{"formula": "tetragonal BPS4 (boron thiophosphate)", "sg": "I-4, No. 82", "xc": "r2SCAN+rVV10", "net spin moment [μB per atom]": 0.00}
{"formula": "tetragonal HfGe2O6", "sg": "P42/mnm, No. 136", "xc": "PBE", "calculated bandgap energy [eV]": 2.15}
{"formula": "tetragonal KCoO2", "sg": "P4/nmm, No. 129", "xc": "PBE", "net spin moment [μB per atom]": 0.00}
{"formula": "rhombohedral KPt2Te3", "sg": "R-3m, No. 166", "xc": "PBE", "enthalpy of formation [eV per atom]": -0.59}
{"formula": "rhombohedral Sb2SeBr", "sg": "R-3m, No. 166", "xc": "r2SCAN+rVV10", "calculated bandgap energy [eV]": 0.13}
{"formula": "tetragonal GdBi2O4Cl", "sg": "P4/mmm, No. 123", "xc": "r²SCAN", "bulk modulus B_0 [GPa]": 76}
{"formula": "rhombohedral ordered Si4Sb0.5As0.5", "sg": "R3m, No. 160", "xc": "HSE06", "calculated bandgap energy [eV]": 0.87}
{"formula": "rhombohedral MgFe2TiO6", "sg": "R3, No. 146", "xc": "r2SCAN+U", "maximum local magnetic moment [μ_B]": 3.94, "μ_0M_s [T]": 0.00, "energy advantage of parallel spin alignment over the best alternative arrangement [meV per magnetic atom]": -159}
{"formula": "hexagonal YZnGe", "sg": "P63/mmc, No. 194", "xc": "r²SCAN", "shear modulus μ [GPa]": 64, "Young's modulus [GPa]": 154}
{"formula": "monoclinic Tl2CuF4", "sg": "C2/m, No. 12", "xc": "r²SCAN", "density [g/cm³]": 7.73, "decomposition energy ΔE_d (compound minus competing phases) [meV per atom]": 4, "cohesive energy (E_coh) [eV per atom]": 3.55}
{"formula": "orthorhombic Y2CoZn", "sg": "Pmn21, No. 31", "xc": "PBE", "enthalpy of formation [eV per atom]": -0.26}
{"formula": "orthorhombic K2MnN2H2", "sg": "Ibam, No. 72", "xc": "r²SCAN", "calculated bandgap energy [eV]": 0.87}
{"formula": "orthorhombic Na3AgS2", "sg": "Ibam, No. 72", "xc": "PBE", "average volume per atom [A^3/atom]": 23.8, "experimental value": "volume = 23.06 Å³/atom (diffraction)"}
{"formula": "monoclinic LiVMoO6", "sg": "P2, No. 3", "xc": "r2SCAN+U", "calculated bandgap energy [eV]": 2.89}
{"formula": "monoclinic WMoCl4F2", "sg": "Cm, No. 8", "xc": "r2SCAN+rVV10", "maximum local magnetic moment [μ_B]": 1.13, "μ_0M_s [T]": 0.00}
{"formula": "Mg2ScRuO6", "sg": "Pc", "xc": "r²SCAN", "maximum local magnetic moment [μ_B]": 1.50, "μ_0M_s [T]": 0.00, "energy advantage of parallel spin alignment over the best alternative arrangement [meV per magnetic atom]": -15.6}
{"formula": "rhombohedral TeO3 (tellurium trioxide)", "sg": "R-3, No. 148", "xc": "PBE", "average volume per atom [A^3/atom]": 17.1, "experimental value": "TeO3 (R-3c): volume = 11.35 Å³/atom (diffraction)"}
{"formula": "orthorhombic TiOBr (titanium oxybromide)", "sg": "Pmmn, No. 59", "xc": "r2SCAN+U+rVV10", "average volume per atom [A^3/atom]": 18.9, "experimental value": "volume = 18.77 Å³/atom (diffraction)"}
{"formula": "Sb2O3", "sg": "C2/c", "xc": "r²SCAN", "average volume per atom [A^3/atom]": 16.9, "experimental value": "Sb2O3 (Fd-3m): volume = 17.10 Å³/atom (diffraction)"}
{"formula": "monoclinic VP2O7", "sg": "P21, No. 4", "xc": "PBE+U", "remark": "the magnetic order is undecided", "net spin moment [μB per atom]": 0.10}
{"formula": "rhombohedral BaCd2WO6", "sg": "R3, No. 146", "xc": "PBE0", "net spin moment [μB per atom]": 0.00}
{"formula": "monoclinic Cs4V2O7", "sg": "C2/m, No. 12", "xc": "HSE06", "calculated direct band gap [eV]": 5.15}
{"formula": "cubic U2ReH6", "sg": "Fm-3m, No. 225", "xc": "PBE", "density [g/cm³]": 11.72, "decomposition energy ΔE_d (compound minus competing phases) [meV per atom]": 130, "cohesive energy (E_coh) [eV per atom]": 3.89, "total density of states (TDOS) at E_F [per eV per atom]": 0.47}
{"formula": "orthorhombic Ba4NI4Cl", "sg": "I222, No. 23", "xc": "r2SCAN+rVV10", "average volume per atom [A^3/atom]": 40.0}
{"formula": "orthorhombic RbBi2CuTeSe3", "sg": "Cmcm, No. 63", "xc": "r2SCAN+rVV10", "bulk modulus B_0 [GPa]": 41}
{"formula": "tetragonal TlI (thallium iodide)", "sg": "I4/m, No. 87", "xc": "r2SCAN+rVV10", "enthalpy of formation [eV per atom]": -0.61, "experimental value": "TlI (Cmcm): formation enthalpy = -29.6 kcal/mol (single crystal, 298 K)"}
{"formula": "orthorhombic CsAgO2", "sg": "Cmcm, No. 63", "xc": "r²SCAN", "bulk modulus B_0 [GPa]": 29}
{"formula": "tetragonal LiIn5Se8", "sg": "P-42m, No. 111", "xc": "DD-r2SCANH with spin-orbit coupling", "calculated bandgap energy [eV]": 1.98}
{"formula": "wurtzite gallium phosphide", "xc": "r²SCAN", "average volume per atom [A^3/atom]": 20.3, "experimental value": "GaP (F-43m): volume = 20.24 Å³/atom (diffraction)"}
{"formula": "triclinic LiGdCuI5", "sg": "P-1, No. 2", "xc": "r²SCAN", "calculated direct band gap [eV]": 1.63}
{"formula": "hexagonal Zr5Ti", "sg": "P-62m, No. 189", "xc": "r²SCAN", "calculated bandgap energy [eV]": 0.00}
{"formula": "triclinic C3H6S4", "sg": "P1, No. 1", "xc": "r2SCAN+D4", "density [g/cm³]": 1.55, "decomposition energy ΔE_d (compound minus competing phases) [meV per atom]": 109}